DFT results

Within DFT (PBEsol), RbAlC$_{2}$O$_{6}$ (No. 148) is found to have an atomic volume of 12.2 Å3/atom. Within revTPSS, Hf$_{3}$Si$_{2}$ (No. 127) (-1% biaxial strain in the (001) plane) is found to have a near-Fermi-level density of states (DOS, window half-width ≈ 0.2 eV) of 0.691 states/eV per atom. Within PET-OMat-S+D3(BJ) (machine-learned potential), K2ThI6 (P-31m) is found to have an atomic volume of 47.4 Å3/atom. In the lab, Cu2ZnGeS4 (I-42m) shows a = 5.342, c = 10.513 Å (stannite, 300 K) and a density of 4.354 g/cm³ (stannite, 300 K, X-ray). stannite copper zinc germanium sulfide (I-42m, No. 121) was studied in HSE06 hybrid DFT, where its cell length a equals 5.308 angstrom, its c equals 10.73 angstrom, its theoretical density equals 4.321 g/cm3, its average nearest-neighbor distance equals 2.275 angstrom and its mean nearest-neighbour (NN) distance of copper for a coordination number of 4 equals 2.310 angstrom. CoPt$_{3}$Al$_{4}$ (No. 146) (at 6 GPa) was studied in r²SCAN+rVV10, where its atomic volume equals 13.4 Å3/atom. LaScO2S (P4mm) was studied in DFT (PBEsol), where its direction-averaged hole mass m$_{h}$ (harmonic mean) equals 0.857 m_0, its G$_{Hill}$ equals 38.18 GPa, its VRH Young's modulus equals 101.5 GPa, its C$_{11}$ equals 192.9 GPa and its C$_{12}$ equals 70.35 GPa. Within BEEF-vdW, Sc$_{3}$Bi$_{2}$AgSe$_{8}$ (No. 160) is found to have a formation energy from the elements of -1.04 eV/atom. fcc Ca (No. 225) (+1.5% uniaxial strain along [111]) was studied in HSE06 hybrid DFT, where its near-Fermi-level density of states (DOS, window half-width ≈ 0.2 eV) equals 0.955 states/eV per atom and its mean Fermi speed equals 5.625 10⁵ m/s. Within rSCAN, SrPtAs (No. 187) is found to have a formation energy from the elements of -1.13 eV/atom. Experimentally, ZnS (sphalerite, F-43m) has a band gap of 3.8 eV (p-type). 15R-ZnS (No. 160) (+1.5% biaxial strain in the (0001) plane) was studied in HSEsol (remark: doubtful: a label or description may not fit the structure that was computed), where its calculated minimum vertical band gap equals 3.181 eV. Ti$_{4}$WRu (No. 123) was studied in DFT (PBEsol), where its intrinsic resistivity at 300 K equals 58.2 μΩ-cm. Rb$_{3}$K$_{3}$TeS$_{2}$Se$_{3}$ (No. 146) was studied in PET-OMat-S (machine-learned potential), where its polycrystalline transverse sound velocity equals 1.464 km s⁻¹ and its Debye temperature Θ$_{D}$ from the average sound velocity equals 144.4 K. In experiments on Ti2Sn (P63/mmc), the volume is 17.81 Å³/atom (diffraction). Within HSE12, Ti$_{2}$Sn (No. 194) is found to have an atomic volume of 17.8 Å3/atom. TiSi2C3 (Imm2) was studied in DFT-LDA, where its calculated minimum vertical band gap equals 0.933 eV. AgLiHgSiSe$_{4}$ (No. 82) was studied in AM05, where its calculated E$_{gap}$ equals 0.60 eV. Within DFT (PBEsol), ordered Mg$_{0.2}$Zn$_{0.8}$S$_{0.8}$Te$_{0.2}$ (No. 160) is found to have a G$_{Hill}$ of 27.22 GPa, a VRH Young's modulus of 71.72 GPa, a C$_{11}$ of 105.3 GPa, a C$_{12}$ of 49.02 GPa and a C$_{13}$ of 40.47 GPa. SrMg3S4 (Cmmm) was studied in DFT-LDA, where its calculated minimum vertical band gap equals 2.187 eV. Within HISS, La$_{6}$Al$_{2}$O (No. 225) (-0.75% uniaxial strain along [110]) (remark: without LO-TO splitting) is found to have a highest optical phonon frequency at Γ of 312 cm-1. Within SevenNet-l3i5 (machine-learned potential), Ta$_{2}$Nb$_{3}$Bi (No. 38) (remark: doubtful: it relaxed to a cell whose proportions differ from the given one's by over 8%) is found to have a polycrystalline transverse sound velocity of 1.157 km s⁻¹ and a Debye temperature Θ$_{D}$ from the average sound velocity of 146.4 K. Within DFT (PBEsol), YAlO2S (P4mm) is found to have an ε(0) of 10.7. Within TASK, Pb$_{4}$MgS$_{5}$ (No. 166) is found to have a calculated minimum vertical band gap of 1.763 eV. InAl3Sb4 (P3m1) (+3% biaxial strain in the (11-20) plane, other dimensions held) was studied in PBE0, where its calculated minimum vertical band gap equals 1.578 eV, its strain energy equals 21.15 meV/atom and its mean in-plane stress σ$_{∥}$ (positive = tensile) equals 3.462 GPa. When Li3PO4 (phase not stated) is measured, the formation enthalpy is -2095.8 kJ/mol (298.15 K). Li$_{3}$PO$_{4}$ (No. 215) was studied in DFT (PBEsol), where its formation energy from the elements equals -2.31 eV/atom. Within PET-OMAD-S (machine-learned potential), NbB4 (P63/mmc) is found to have a G$_{Hill}$ of 145.7 GPa, a VRH Young's modulus of 361.1 GPa, a C$_{11}$ of 379.9 GPa, a C$_{12}$ of 129.7 GPa, a C$_{13}$ of 94.91 GPa and a C$_{33}$ of 746.1 GPa. Within r2SCAN meta-GGA, ScSbFe$_{2}$O$_{6}$ (No. 146) (on the lattice of ScSbNi2O6) is found to have a magnetic moment of 0.80 μB per atom. Within PET-OMat-S (machine-learned potential), TiSi$_{3}$C$_{4}$ (No. 115) (at 16 GPa) is found to have an average lattice thermal conductivity at 300 K of 111.5 W m⁻¹ K⁻¹, a basal-plane (⊥ c) lattice thermal conductivity at T = 300 K of 144.7 W m⁻¹ K⁻¹, a lattice thermal conductivity κ$_{L}$ along c at 300 K of 45.14 W m⁻¹ K⁻¹ and a direction-averaged lattice contribution to the thermal conductivity at 300 K with every element isotopically pure of 124.9 W m⁻¹ K⁻¹. Within HSE06 hybrid DFT, Rh$_{2}$AgGa$_{3}$ (No. 123) (remark: doubtful: it relaxed to a cell whose proportions differ from the given one's by over 8%) is found to have a formation energy from the elements of -0.57 eV/atom. ordered In$_{0.5}$Al$_{0.5}$S (No. 12) was studied in HSE06 hybrid DFT, where its atomic volume equals 25.8 Å3/atom. Within r2SCAN meta-GGA, CsBC (No. 194) is found to have an atomic volume of 15.2 Å3/atom. Within r2SCAN meta-GGA, Ag$_{2}$ScF$_{5}$ (No. 71) is found to have a lowest optical phonon frequency at Γ (imaginary shown as negative) of 72.04 cm-1, an average high-frequency dielectric constant of 2.814 and an isotropically averaged refractive index n(λ → ∞) of 1.677. In the lab, ScS (NaCl type, Fm-3m) shows a density of 3.66 g/cm³ (298 K). ScS (No. 187) was studied in r2SCAN meta-GGA, where its theoretical density equals 3.516 g/cm3, its average nearest-neighbor distance equals 2.646 angstrom, its cell length a equals 3.523 angstrom, its c equals 3.384 angstrom and its mean distance between the sulfur site and the 6 closest atoms equals 2.646 angstrom. Within SOGGA, PbRuTeO$_{6}$ (No. 149) is found to have a C$_{44}$ of 42.03 GPa, a highest spin magnetic moment among all atomic sites of 1.385 μB, a Poisson's ratio (Voigt–Reuss–Hill average) of 0.309, a polycrystalline longitudinal sound velocity of 4.799 km s⁻¹, a polycrystalline transverse sound velocity of 2.523 km s⁻¹ and a Debye temperature Θ$_{D}$ from the average sound velocity of 348.1 K.